Simulation summary

When a Si-for-Ga substitution in ordered Ga0.125Al0.875 [Cmmm, orthorhombic] (1 in 4) is calculated with revPBE+D3(BJ), the DOS near E_F (about ±0.4 eV) is 0.379 states/eV per atom.
When a Zr-for-Ti substitution (6-fold site) in 312 MAX phase Ti3C2Ge (1 in 24) is calculated with DFT (LDA), the DOS near E_F (about ±0.4 eV) is 0.304 states/eV per atom.
We ran DFT (PBEsol) on SnZr2Hf3 [Pmm2, orthorhombic] and found that its DOS near E_F (about ±0.4 eV) is 0.942 states/eV per atom.
When the (010) surface of ZrTiS4 [P21/m] (5.5 Å film) is calculated with DFT (r2SCAN) (remark: doubtful: it includes the strain energy of another functional's geometry), the surface energy γ is 0.8 J m⁻².
We ran DFT (LDA) on a (311)-oriented surface of Cu (copper) (8.5 Å film) and found that its vacuum work function is 4.8 eV. Experiment gives the (311) surface of Cu (Fm-3m) a work function of 4.42 eV ((311) face).
When In4Sc7YN12 [I4mm, tetragonal] is calculated with r2SCAN+rVV10, the mixing enthalpy with respect to P4/mmm Sc2InN3 and P4/mmm Y2InN3 is 15.58 meV atom⁻¹.
When ordered Sb2Se1.5Te1.5 [P-1, triclinic] is calculated with DFT (PBE), the a is 4.202 angstrom, the cell length b is 7.234 angstrom and the unit-cell edge length c is 10.79 angstrom.
We ran DFT (LDA) on a two-dimensional structure of MoOS [P4/nmm, tetragonal] (1 layer) and found that its DOS near E_F (about ±0.2 eV) is 0.493 states/eV per atom.
We ran DFT (r2SCAN) on Sn3SiGe4 [P3m1] and found that its DOS near E_F (about ±0.4 eV) is 0.060 states/eV per atom.
When BiLiS2 [R-3m, rhombohedral] is calculated with DFT (r2SCAN), the average high-frequency dielectric constant is 8.681 and the isotropically averaged refractive index n(λ → ∞) is 2.946.
We ran DFT (PBE) on a (100)-oriented surface of HfSiO4 (hafnium(IV) silicate) [P-421m, tetragonal] (6.7 Å film) and found that its VBM depth below vacuum is 7.8 eV.
We ran DFT (PBE) on a (11-20)-oriented surface of beta-molybdenum diboride (9.1 Å film) and found that its vacuum work function is 4.8 eV.